Calculated properties

thulium nickel borocarbide in I4/mmm | PBE+D3 (remark: 4f moments left out) | magnetic moment 0.00 μB per atom
AlB2-type HfB2 in P6/mmm | r2SCAN+D3 | isotropic shear modulus 260 GPa | Young's modulus of a randomly oriented polycrystal 586 GPa | Poisson's ratio of a randomly oriented polycrystal 0.128 | elastic modulus C11 634 GPa | elastic modulus C12 63.7 GPa | elastic modulus C13 126 GPa [experiment: shear modulus 228 GPa, Young's modulus 500 GPa (298 K), Poisson's ratio 0.12 (polycrystal)]
tetragonal ferrous selenide | MS2 | E_form -0.30 eV atom⁻¹ [experiment: formation enthalpy -75.3 kJ/mol, or -0.39 eV/atom (298 K)]
triclinic copper(II) tungstate in P-1 | revPBE (remark: it relaxed far from the starting structure) | cell volume per atom 13.2 A^3/atom [experiment: volume 11.10 Å³/atom (diffraction)]
chromium germanium carbide MAX phase in P63/mmc | SCAN | bulk modulus B0 135 GPa [experiment: bulk modulus 182 GPa (MAX phase)]
AlB2-type erbium disilicide | DFT-r2SCAN | a-axis lattice constant 4.052 Å | cell parameter along the c axis 3.901 Å [experiment: a = 3.79, c = 4.085 Å (AlB2 type)]
rock-salt uranium monoxide | HSE06+D3 | calculated bandgap 0.00 eV
skutterudite iridium triarsenide | MS2 | isotropic shear modulus 97.1 GPa | Young's modulus of a randomly oriented polycrystal 239 GPa | Poisson's ratio of a randomly oriented polycrystal 0.229 | elastic modulus C11 287 GPa | elastic modulus C12 77.2 GPa | elastic modulus C13 77.2 GPa
Ba3Ho2P4S16 in Pbcn | revTPSS (remark: 4f levels left out) | calculated bandgap 2.49 eV
bismuth copper sulfide (BiCu3S3) in P212121 | DFT-PBE | cell volume per atom 19.8 A^3/atom [experiment: volume 19.26 Å³/atom (diffraction)]
KAg11V4O16 in Pbca | revPBE+D3 | cell volume per atom 14.2 A^3/atom
BiCdO2Cl in P21/m | HSE06, corrected for spin-orbit coupling | calculated bandgap 3.86 eV
Heusler Co2TiSn in Fm-3m | vdW-DF2 | cell volume per atom 15.1 A^3/atom [experiment: volume 14.02 Å³/atom (diffraction)]
B1 strontium selenide | r2SCAN0 | calculated Eg^dir 4.69 eV [experiment: smallest direct gap 4.47 eV (NaCl type, single crystal, 2 K, direct gap at X point)]
matlockite-type lead bromofluoride | rev-vdW-DF2 | bulk modulus B0 45 GPa
BGSe in Pc, based on the r²SCAN-rVV10 crystal structure | G0W0@PBE | calculated Eg^dir 2.80 eV [experiment: band gap 2.64 eV]
Heusler GaMn2V in Fm-3m | BEEF-vdW, with its ensemble's spread | E_form -0.22 eV atom⁻¹
sodium indium selenide (NaInSe2) in R-3m, based on the r2SCAN crystal structure | G0W0@r2SCAN | calculated bandgap 2.29 eV
karrooite (magnesium dititanate) in Cmcm | r2SCANh | a-axis lattice constant 3.718 Å | lattice constant b 9.695 Å | cell parameter along the c axis 9.989 Å [experiment: a = 3.745, b = 9.749, c = 9.991 Å (powder XRD, on the paper's own axes)]
half-Heusler yttrium platinum antimonide | DFT-HSE06 | E_form -1.43 eV atom⁻¹
uranium mononitride in Fm-3m | RPBE | U spin moment 1.15 μ_B [experiment: ordered moment 0.75 μB (NaCl type, for U, extrapolated to 0 K, neutron diffraction)]
Zr2Ga in I4/mcm | DFT-r2SCAN | magnetic moment 0.00 μB per atom
AgTe in Pnma, on the r2SCAN+rVV10 structure | LAK (remark: it relaxed far from the starting structure) | calculated Eg^dir 0.69 eV [experiment: band gap 0.73 eV (orthorhombic)]
rock-salt ThN in Fm-3m | B3LYP | E_form -1.62 eV atom⁻¹ [experiment: formation enthalpy -90.6 kcal/mol (298 K, derived using literature Th3N4 formation enthalpy and assumed heat capacity change, N2 equilibrium pressure)]
intermetallic TiAu2 in I4/mmm | PET-OMATPES (a learned potential that was trained on r2SCAN), at its own relaxed structure and not DFT's | cell volume per atom 16.9 A^3/atom [experiment: volume 16.74 Å³/atom (diffraction)]
dolomite calcium magnesium carbonate in R-3 | DFT-r2SCAN | elastic modulus C33 116 GPa | elastic modulus C44 42.3 GPa | elastic modulus C66 70.3 GPa [experiment: C33 113 GPa (dolomite, 298 K), C44 39.8 GPa (dolomite, 298 K)]
B2 RuGa in Pm-3m | DFT (LDA) | Ru spin moment 0.00 μ_B
MnAl2O4 spinel in Fd-3m | PBE+D3 (remark: D3 may have made this false) | elastic modulus C33 262 GPa | elastic modulus C44 90.7 GPa | elastic modulus C66 90.7 GPa [experiment: C44 124.9 GPa (single crystal, Brillouin scattering)]
danburite (B2CaO8Si2) | RPBE | calculated bandgap 5.72 eV
hP12-WB2 in P63/mmc | vdW-DF2 | elastic modulus C33 551 GPa | elastic modulus C44 181 GPa | elastic modulus C66 204 GPa
beta-ruthenium tetraphosphide | DFT-r2SCAN | E_form -0.53 eV atom⁻¹
wolframite-type manganese(II) tungstate | r2SCAN+D3 (remark: D3 may have made this false) | bulk modulus B0 144 GPa [experiment: bulk modulus 131 GPa (single crystal, high-pressure single-crystal diffraction of Macavei and Schulz)]